Crystal  Symmetry  Theory  G [GPa]  Young's modulus (Y) [GPa]  lab value
FeBe$_3$  P3m1  r2SCAN  141  308  -
3C-silicon carbide  -  PBE  186  432  shear modulus 192 GPa (zinc blende (3C, beta), quoted earlier experiment), Young's modulus 410 GPa (3C, polycrystal)